PET-MAD-S 1.6 (machine-learned potential) predicts that TaHfW$_{2}$ (Fm-3m, No. 225) has a lowest Γ-point phonon frequency excluding acoustic modes (imaginary reported as negative) of 115.0 cm-1.
OFR2 gives MoPd$_{7}$ (I4/mmm, No. 139) a density of states within about 0.2 eV of the Fermi energy of 0.923 states/eV per atom.
Experiment gives C16H8N2 (P-1) at ambient pressure a volume of 10.38 Å³/atom (103 K, diffraction). PET-MAD-S 1.6+D3(BJ) (machine-learned potential) gives C$_{16}$H$_{8}$N$_{2}$ (P-1, No. 2) (at a pressure of 1.5 GPa) a mean atomic volume of 9.3 Å3/atom.
TPSSh predicts that PbGe$_{3}$SSe$_{3}$ (Cm, No. 8) has a calculated VBM–CBM gap of 0.51 eV.
r²SCAN+SOC gives LuAg$_{2}$ (P6/mmm, No. 191) a formation energy from the elements of -0.21 eV atom⁻¹.
evGW@r²SCAN gives In$_{2}$Ge$_{2}$O$_{5}$ (P-3m1, No. 164) a calculated lowest direct band-gap energy E$_{dir}$ of 0.921 eV and a median optical excitation energy of 4.975 eV.
HSE06 predicts that BaAu2SiS3Se (P1) has a calculated lowest direct band-gap energy E$_{dir}$ of 2.265 eV and a median optical excitation energy of 6.336 eV.
HSE06 gives RbScTe$_{2}$ (P6$_{3}$/mmc, No. 194) a lowest Γ-point phonon frequency excluding acoustic modes (imaginary reported as negative) of 30.10 cm-1.
PBEsol gives W$_{4}$NiGaS$_{8}$ (F-43m, No. 216) a density of states within about 0.4 eV of the Fermi energy of 0.440 states/eV per atom, a G$_{Hill}$ of 41.13 GPa, an E$_{Hill}$ of 112.9 GPa, a c$_{11}$ of 194.6 GPa, a c$_{12}$ of 124.4 GPa and a c$_{44}$ of 45.74 GPa.
PBEsol gives Yb4Sb2O (I4/mmm) (on the lattice of Eu4Sb2O) (remark: 4f levels left out) a calculated VBM–CBM gap of 0.61 eV.
Measurements on MgSiN2 (Pna21) find a smallest direct gap of 6.35 eV (film, optical transmittance). DD-r²SCANH gives MgSiN$_{2}$ (Cm, No. 8) (constrained to the MgGeN$_{2}$ lattice) a calculated lowest direct band-gap energy E$_{dir}$ of 4.217 eV.
HISS predicts that Cu$_{2}$Cr$_{3}$TaS$_{8}$ (R-3m, No. 166) (ferromagnetic alignment) has a maximum local spin moment of 2.801 Bohr magnetons.